According to GGA-PBE, Hf4Se7Te (Pm) (+3% biaxial strain in the (001) plane) (remark: doubtful: the gap is so narrow that the bands may be crossed or inverted) has a calculated smallest direct gap of 0.175 eV. At the SevenNet-l3i5 (machine-learned potential) level, Ta2NbN3 (P-62m) (+2% uniaxial strain along [0001]) shows a volume of 11.8 Å³ per atom. At the SevenNet-0 (machine-learned potential) level, NbOTe (Cmmm) (remark: without LO-TO splitting) shows a highest zone-center phonon of 524 cm⁻¹. At the PET-OMAD-S (machine-learned potential) level, LiGaS2 (lithium gallium sulfide) (P21) shows a volume of 19.9 Å³ per atom. Experiment gives LiGaS2 (Pna21) a volume of 20.01 Å³/atom (diffraction). According to r²SCAN, Mn2Sb2Te5 (P-3m1) (spin polarization neglected) (remark: doubtful: it includes the strain energy of another functional's geometry) has an energy relative to the ferromagnetic start of 2736 meV per Mn atom. At the PBE+D3 level, delta′-LiAl3 (Pm-3m) shows a calculated band gap of 0.00 eV. According to PET-MAD-S 1.6 (machine-learned potential), rocksalt zinc(II) sulfide has an energy relative to the P63mc (form 1) structure of 310.2 meV/atom. According to MACE-MPA-0 (machine-learned potential), Ti2N2O (Cmc21) has a shear modulus (Hill average) of 25.71 GPa and a Young's modulus (Hill average) of 68.61 GPa. According to GGA-PBE, AlGa2ScN4 (P4mm) has a density of 5.555 g/cm³, a mean distance to the nearest neighbour of 2.061 Å, a lattice constant a of 3.067 Å, a lattice constant c of 8.499 Å and a mean distance from the Ga site to its 6 nearest neighbours of 2.151 Å. At the r²SCAN level, cubic perovskite strontium ferrate(IV) (Pm-3m) shows a bulk modulus of 157 GPa. Experiment gives it a bulk modulus of 146 GPa. At the GGA-PBEsol level, Ni2CoIrSi4 (Pm) (in the IrPtNi2Si4 lattice) shows a calculated band gap of 0.00 eV. At the HSE06 level, fluorite TiO2 (Fm-3m) shows a calculated band gap of 2.63 eV. Measurements on TiO2 (TiO2(B)) find a band gap of 3.0 eV (n-type). According to SevenNet-0 (machine-learned potential), AuMgPt4 (P-6) has a formation energy of -0.32 eV per atom. According to r²SCAN, chalcopyrite ZnSnAs2 (I-42d) has a calculated smallest direct gap of 0.346 eV. Experimentally, ZnSnAs2 (I-42d) has a band gap of 0.7 eV. According to MACE-MPA-0 (machine-learned potential), Si5Ge7 (Cm) has a shear modulus (Hill average) of 48.97 GPa and a Young's modulus (Hill average) of 122.3 GPa. According to LDA, SrZrO3 (strontium zirconium oxide) (P4/mbm) has a calculated smallest direct gap of 3.362 eV.